Simulation summary

According to HSE06, rhombohedral Sc4Ba3O9 [R-3] has a calculated band-gap energy of 5.16 eV.

At the HSE06 level, orthorhombic Pb3Mg2Se4Te [Imm2] shows a formation enthalpy of -0.72 eV per atom.

At the r²SCAN level, CrRh4 [I4/m] shows a lattice parameter a of 5.994 Å, a c-axis lattice parameter of 3.811 Å, a D_calc of 11.24 g/cm3, an average distance from each atom to its closest neighbor of 2.672 Å, a smallest first-neighbour distance of chromium of 2.672 Å and a first-shell Cr bond distance (max.) of 2.689 Å.

At the PBEsol level, orthorhombic Nb5B6 [Cmmm] ((001) plane strained biaxially by -0.5%) shows a V/N of 10.5 Å^3/atom.

According to PBEsol, orthorhombic LaRbAs [Imm2] has a V/N of 32.1 Å^3/atom.

According to MACE-MPA-0 (machine-learned potential), tetragonal Ag2ScO4 [I41/a] has a V/N of 11.8 Å^3/atom.

At the HSE06 level, hexagonal trimanganese silicide [P63/mmc] (remark: not the ground state) shows a calculated band-gap energy of 0.00 eV. Experiment gives Mn3Si (Fm-3m) a band gap of 0 eV (a metal, no gap).

At the TASK level, Sr5Bi2OS [P4/mmm] shows a calculated band-gap energy of 2.14 eV.

At the PBEsol level, HgO [P63mc] (remark: doubtful) shows a refractive index n (λ = 193 nm) of 1.923 and a k at 193 nm of 0.922. Measurements on HgO (montroydite, orthorhombic, Pnma) find a refractive index of 2.5 (at 589 nm, single value).

At the PBEsol level, orthorhombic CuSe2F [C2221] shows a V/N of 17.5 Å^3/atom.

At the PET-OMat-S (machine-learned potential) level, tetragonal Pd3Sc2Y [P4/mmm] shows a C44 of 34.42 GPa, a ν_H of 0.354, a polycrystalline longitudinal elastic wave velocity v_l of 4.501 km s⁻¹, a transverse elastic wave velocity in the polycrystal of 2.141 km s⁻¹ and a Debye temperature (elastic) of 267.0 K.

According to mBEEF, orthorhombic SnCd2PbSe4 [Pmmm] has a formation enthalpy of -0.43 eV per atom.

At the LDA level, orthorhombic CF3I [Cmce] (1 GPa) shows an electron band mass of 5.81 m_0.

According to LDA, orthorhombic C6H6O7 [P212121] (1 GPa) has a calculated minimum vertical band gap of 4.277 eV.

According to GAM, cubic CuCoRu6 [Pm-3] (remark: doubtful: it includes the strain energy of another functional's geometry) has a formation enthalpy of 0.39 eV per atom.

According to PBEsol, tetragonal Ga6NiSr [P4/mmm] has a lowest Γ-point phonon frequency excluding acoustic modes (imaginary reported as negative) of 64.82 cm^-1.